DFT results

* hexagonal MgHf4C2As (P-6m2), +1.6% strain applied along the [0001] axis: r2SCAN mean density of states in a window of roughly ±0.2 eV centred on EF 0.511 states/eV per atom, E_strained − E_unstrained 2.584 meV/atom, longitudinal stress in uniaxial tension (+) or compression (−) 2.991 GPa
* L21 AlCo2Ta, ε_biax = +1% in the (001) plane: PBEsol+SOC mean density of states in a window of roughly ±0.2 eV centred on EF 0.475 states/eV per atom, largest local magnetic moment (spin contribution) 0.967 μB, maximum absolute local orbital moment 0.055 μB [experimental value: unstrained AlCo2Ta (Fm-3m): ordered moment = 0.75 μB (for Co)]
* tetragonal SnRh6Mo (P4/mmm), ε_biax = +2% in the (001) plane: LDA mean density of states in a window of roughly ±0.2 eV centred on EF 0.704 states/eV per atom
* orthorhombic Ni3Co3FeMn (Amm2): PBEsol mean density of states in a window of roughly ±0.2 eV centred on EF 1.235 states/eV per atom, spin polarization near EF -6.78 %, largest local magnetic moment (spin contribution) 2.635 μB
* monoclinic InB3P4 (Cm): MS1 mean density of states in a window of roughly ±0.2 eV centred on EF 0.197 states/eV per atom
* α-cobalt (P6_3/mmc), -2.4% strain along the [1-100] axis, no transverse cell relaxation: TM mean density of states in a window of roughly ±0.2 eV centred on EF 0.831 states/eV per atom, spin polarization near EF -65.62 %, largest local magnetic moment (spin contribution) 1.607 μB, E_strained − E_unstrained 8.055 meV/atom, longitudinal stress in uniaxial tension (+) or compression (−) -10.69 GPa [experimental value: unstrained Co (P63/mmc): ordered moment = 1.71 μB (powder, for Co)]
* monoclinic Al5IrTa2 (C2/m): TASK mean density of states in a window of roughly ±0.2 eV centred on EF 0.425 states/eV per atom
* Mo2Co5Rh (Amm2), +3% biaxial strain in the (010) plane: PBEsol mean density of states in a window of roughly ±0.2 eV centred on EF 0.812 states/eV per atom, spin polarization near EF -1.19 %, largest local magnetic moment (spin contribution) 0.547 μB, E_strained − E_unstrained 33.47 meV/atom, average in-plane normal stress (+ tensile, − compressive) 14.92 GPa
* hexagonal In2La (P6/mmm): SCAN+rVV10 mean density of states in a window of roughly ±0.2 eV centred on EF 0.526 states/eV per atom, average electron speed at the Fermi level 5.659 10⁵ m/s
* TiPtGe (P4/nmm), +1.5% biaxial strain in the (001) plane: SCAN mean density of states in a window of roughly ±0.2 eV centred on EF 0.348 states/eV per atom
* ZrPt4Au4 (I4/mmm): WC mean density of states in a window of roughly ±0.2 eV centred on EF 0.280 states/eV per atom
* Al (R-3m): HSE12s mean density of states in a window of roughly ±0.2 eV centred on EF 0.364 states/eV per atom, average electron speed at the Fermi level 13.55 10⁵ m/s
* hexagonal Ni7Ta (P-6m2): r2SCAN (remark: doubtful: the average over energy may be far from the value at the Fermi level itself, and can even change the other way) mean density of states in a window of roughly ±0.2 eV centred on EF 1.341 states/eV per atom
* tetragonal Al2GaFe3 (P4/mmm): LDA (remark: doubtful) mean density of states in a window of roughly ±0.2 eV centred on EF 1.085 states/eV per atom, spin polarization near EF -61.88 %, MAE (positive for easy axis) 0.001 meV/atom, MAE per unit volume (positive for easy-axis anisotropy) 0.019 MJ/m³
* tetragonal Mn2TmGe2 (I4/mmm), ε_biax = +3% in the (110) plane: rMS-RPBEl mean density of states in a window of roughly ±0.2 eV centred on EF 1.325 states/eV per atom, spin polarization near EF -76.65 %, largest local magnetic moment (spin contribution) 2.475 μB [experimental value: unstrained Mn2TmGe2 (I4/mmm): ordered moment = 6.63 μB (polycrystal, for Tm, 2 K, neutron powder diffraction)]
* SrZrFe4Ge4 (C2/m), no spin: PBEsol mean density of states in a window of roughly ±0.2 eV centred on EF 1.234 states/eV per atom
* cubic AlPt7 (Fm-3m), with the lattice vectors of Hg7Al: r2SCAN+SOC mean density of states in a window of roughly ±0.2 eV centred on EF 1.584 states/eV per atom
* orthorhombic Sn4PdPtBa2 (Amm2): r2SCAN+rVV10 mean density of states in a window of roughly ±0.2 eV centred on EF 0.354 states/eV per atom
* Hf6SnBi2 (P-62m), +3% uniaxial strain along [0001]: r2SCAN mean density of states in a window of roughly ±0.2 eV centred on EF 0.344 states/eV per atom, E_strained − E_unstrained 6.877 meV/atom, longitudinal stress in uniaxial tension (+) or compression (−) 3.283 GPa
* cubic PtNiHf6 (Pm-3), with the lattice vectors of Nb6NiPt: LDA mean density of states in a window of roughly ±0.2 eV centred on EF 0.951 states/eV per atom
* orthorhombic Ag5ZnLa4 (Amm2): HISS mean density of states in a window of roughly ±0.2 eV centred on EF 0.609 states/eV per atom
* tetragonal PbCu3Pd4 (I4/mmm), with the lattice vectors of Pd4Cu3Ge: PBEsol mean density of states in a window of roughly ±0.2 eV centred on EF 0.302 states/eV per atom
* tetragonal Al3Co2Ta (P4/mmm): SCAN mean density of states in a window of roughly ±0.2 eV centred on EF 0.459 states/eV per atom
* trigonal SnHgSeTe (P3m1): r2SCAN+rVV10 mean density of states in a window of roughly ±0.2 eV centred on EF 0.219 states/eV per atom